| Crystal | Symmetry | System | Theory | Remark | Result | experiment |
|---|---|---|---|---|---|---|
| ordered PbSe0.5Te0.5 | P2/m | (110) face, 3.8 Å thick | HSE06 hybrid DFT | - | calculated smallest direct gap 0.850 eV | bulk PbSe0.5Te0.5 (alloy, Fm-3m): band gap 0.3 eV (300 K, optical gap) |
| LaNiBi | F-43m | V_Bi^{0} center, 24-atom supercell, referenced to the pure elements | PET-OMat-S (machine-learned potential) | - | formation energy 3.03 eV | - |
| KAg2VO4 | I-42m | neutral antisite vanadium on the silver sublattice, supercell size: 32 atoms | HSE06 hybrid DFT | doubtful | calculated widest gap near the Fermi level 1.079 eV | - |
| SrRhAl4Si2 | P4/mmm | Tl_Al center, sublattice concentration 1/16 | HSE06 hybrid DFT | - | substitution energy 1.68 eV | - |